Simulation summary

Calculations on the (110) surface of rock-salt EuO (8.8 Å film) with r2SCAN yield a max. atomic spin moment m_s of 6.676 μB.
With HSE06, we obtain for KRb₃NiHgO₄ (space group Amm2) a max. atomic spin moment m_s of 1.418 μB.
Calculations on In₁₆O₂₃N (space group P1) with r2SCAN yield a max. atomic spin moment m_s of 0.672 μB.
Calculations on neutral V_Sn in stannite Cu₂CdSnSe₄ (32-atom cell) with PBE yield a max. atomic spin moment m_s of 0.000 μB.
With PBEsol, we obtain for the (100) surface of o-YMnO₃ (8.4 Å film) a max. atomic spin moment m_s of 3.055 μB.
With r²SCAN+rVV10, we obtain for neutral V_Se (6-fold site) in rhombohedral Sb₂Se₃ (35-atom cell) a max. atomic spin moment m_s of 0.000 μB.
Calculations on a sheet of CoO8I2 (space group R-3) (1 layer) with rev-vdW-DF2 yield a max. atomic spin moment m_s of 0.076 μB.
With PBE, we obtain for Sr_Y (4-fold site) in LaY₂LuO₆ (space group P3m1) (1 in 6) a max. atomic spin moment m_s of 0.126 μB.
Experiment gives MnCO3 (R-3c) an ordered moment of 5 μB (calcite, for Mn). With PBE, we obtain for rhodochrosite (MnCO3) (space group R-3c) a max. atomic spin moment m_s of 4.495 μB.
In the lab, unstrained FeF3 (rhombohedral, R-3c) shows an ordered moment of 4.45 μB (for Fe, neutron diffraction). Calculations on α-FeF₃ (under +1.5% of biaxial strain in the (0001) plane) with PBE yield a max. atomic spin moment m_s of 3.818 μB.
When GeFe2O4 (Fd-3m) is measured, the ordered moment is 4.05 μB (for Fe, the largest amplitude of a modulated moment, at 1.8 K, by neutron diffraction, on a powder). Calculations on GeFe₂O₄ (space group Fd3̄m) with HSE06 yield a max. atomic spin moment m_s of 3.494 μB.
Calculations on Pb substituting for P (site 1 of 2) in a sheet of AgP2BiS6 (1 in 6) with r2SCAN yield a max. atomic spin moment m_s of 0.072 μB.
When Ba2CoO4 (monoclinic, P21/c) is measured, the ordered moment is 2.69 μB (single crystal, for Co, 5 K, single-crystal neutron diffraction). Calculations on Ba₂CoO₄ (space group Pnma) with PBEsol (remark: not the ground state) yield a max. atomic spin moment m_s of 2.736 μB.
With PBEsol, we obtain for Zr substituting for Ta in TaVO5 (space group Pnma) (1 in 4) a max. atomic spin moment m_s of 0.189 μB.
With PBE+U, we obtain for the (001) surface of Li₂CrO₃ (space group C2/c) (4.7 Å film) a max. atomic spin moment m_s of 2.042 μB.
Calculations on neutral V_Ge in GeSiN₂O (space group Cm) (30-atom cell) with PBEsol (remark: doubtful) yield a max. atomic spin moment m_s of 0.405 μB.